Computed values

Q: What does PBE0@PBE give for Ba3MgNb2O9 (P-3m1) (-3.6% uniaxial strain along [0001])?
A: The calculated direct band gap is 5.396 eV.

Task: estimate the optB88-vdW result for Ge8 S1 Se7 (No. 8) (+0.8% biaxial strain in the (001) plane).
Answer: m_e* 0.24 m₀

Task: estimate the PET-OMAD-S (machine-learned potential) result for Cu2 Se1 Te1 (No. 187) (-1.6% uniaxial strain along [0001]).
Answer: volume 18.1 Å^3/atom

Task: estimate the SevenNet-l3i5 (machine-learned potential) result for Al1 Ge1 Pd2 (No. 21) (remark: without LO-TO splitting).
Answer: maximum zone-center phonon frequency (no LO-TO splitting) 333 cm^-1

Q: What does LDA give for Sb (antimony) (No. 194)?
A: The mean density of states in a window of roughly ±0.4 eV centred on E_F is 0.644 states/eV per atom.

Q: What does HSE06 give for O8 Ti3 Zr1 (No. 6)?
A: The calculated direct band gap is 4.612 eV.

Q: What does PBE give for Co2 Pb1 V1 (No. 225)?
A: The density is 10.87 g/cc, the average nearest-neighbor distance ⟨d_NN⟩ is 2.652 angstrom, the a-axis length is 6.124 angstrom and the ⟨d⟩ from the Pb site to its 8 NNs is 2.652 angstrom.

Q: What does PBEsol give for C1 Na6 Se1 (No. 187)?
A: The mean density of states in a window of roughly ±0.2 eV centred on E_F is 0.217 states/eV per atom.

Task: estimate the r2SCAN result for BaSrMnWO6 (F-43m) (at 12 GPa) (remark: doubtful: the k-mesh, or the interpolation on it, may be too coarse).
Answer: net spin moment 0.38 μ_B/atom

Q: What does revPBE give for Sr2Ta2O7 (Fd-3m)?
A: The calculated energy gap is 1.52 eV.
Experimentally, Sr2Ta2O7 (Cmcm) has a band gap of 4.5 eV.

Task: estimate the HSE06 result for PbZrO3 (P4mm).
Answer: calculated energy gap 3.14 eV

Q: What does PET-OMat-S (machine-learned potential) give for L10 PdZn (No. 123)?
A: The formation energy is -0.57 eV per atom.

Task: estimate the PET-OMat-S+D3(BJ) (machine-learned potential) result for ZrSn3S3Se5 (Pm).
Answer: formation energy -0.67 eV per atom

Q: What does PBE give for Al1 C3 Ta1 Zr1 (No. 12)?
A: The density is 8.123 g/cc, the average nearest-neighbor distance ⟨d_NN⟩ is 2.218 angstrom, the a-axis length is 5.523 angstrom, the cell parameter along the b axis is 9.643 angstrom, the c-axis lattice parameter is 5.461 angstrom and the conventional unit-cell parameter β is 109.6 degrees.

Q: What does PBEsol give for Re1 Sb4 (No. 2)?
A: The d_max from Re to its first coordination shell is 2.725 angstrom.

Task: estimate the PET-OMat-S (machine-learned potential) result for a sheet of CdMnCl4 (+1% uniaxial strain in its plane, at right angles to a shortest lattice vector).
Answer: ΔE vs. the undeformed cell 0.343 meV/atom and 2D uniaxial stress σ (positive in tension) 0.262 N/m

Task: estimate the PBE result for beta-sodium disulfide (No. 194) (at 2 GPa).
Answer: volume 21.1 Å^3/atom
Experiment gives NaS (R-3m) at ambient pressure a volume of 26.23 Å³/atom (diffraction).

Q: What does PBE give for Hf2 O8 Si1 Sn1 (No. 119) (+1.5% biaxial strain in the (001) plane)?
A: The a-axis length is 6.848 angstrom, the c-axis lattice parameter is 6.358 angstrom, the density is 7.037 g/cc, the average nearest-neighbor distance ⟨d_NN⟩ is 1.860 angstrom, the shortest Si–neighbor distance in the first coordination shell is 1.662 angstrom and the d_max from Si to its first coordination shell is 1.662 angstrom.

Q: What does PBE give for Hf1 O4 Sn1 (No. 115)?
A: The calculated direct band gap is 2.127 eV.

Task: estimate the r2SCAN result for cubic perovskite KMnF3 (Pm-3m).
Answer: isotropic shear modulus μ (Hill approximation) 32.37 GPa, Young's modulus E in the Hill approximation 84.53 GPa, max. atomic spin moment m_s 4.565 μB, Poisson's ratio (Voigt–Reuss–Hill average) 0.306, longitudinal sound velocity v_l (polycrystalline) 5.795 km s⁻¹ and aggregate shear-wave velocity V_S 3.065 km s⁻¹
When KMnF3 (Pm-3m) is measured, the shear modulus is 32.5 GPa (VRH average of elastic constants of Aleksandrov et al.), the ordered moment is 5 μB (perovskite, for Mn), the Poisson's ratio is 0.294 (perovskite, single crystal, 298 K, Hill average of single-crystal constants, ultrasonic pulse), the longitudinal speed of sound is 5.581 km/s (cubic perovskite, 298 K, Hill average of single-crystal elastic constants, ultrasonic pulse) and the transverse speed of sound is 3.014 km/s (perovskite, single crystal, 298 K, Hill average of single-crystal constants, ultrasonic pulse).

Q: What does MACE-MPA-0 (machine-learned potential) give for Bi2 O5 Pb2 (No. 14) (remark: without LO-TO splitting)?
A: The maximum zone-center phonon frequency (no LO-TO splitting) is 524 cm^-1.

Q: What does PBEsol give for F5 Li1 Na4 (No. 166)?
A: The volume is 11.6 Å^3/atom.

Task: estimate the r2SCAN result for As1 Cu6 Sb1 Se8 (No. 38) (+1.5% biaxial strain in the (001) plane, other dimensions held).
Answer: mean density of states in a window of roughly ±0.4 eV centred on E_F 0.370 states/eV per atom, ΔE vs. the undeformed cell 4.131 meV/atom and mean in-plane normal stress in the tension-positive convention 2.026 GPa

Task: estimate the PBEsol result for Ga3AlN4 (P3m1) (+1% uniaxial strain along [0001]).
Answer: ΔE vs. the undeformed cell 1.060 meV/atom and applied uniaxial stress (σ > 0 for tension) 3.306 GPa